Simulation summary

formula	symmetry	functional	E_f [eV/atom]	experiment
ordered Ge₀.₉Si₀.₁	I-4, tetragonal	DFT-r2SCAN	0.00	-
NaVO3	R3c	r²SCAN+rVV10	-2.48	NaVO3 (C2/c): formation enthalpy = -1148 kJ/mol, or -2.379 eV/atom (298 K, Barin's thermochemical tables)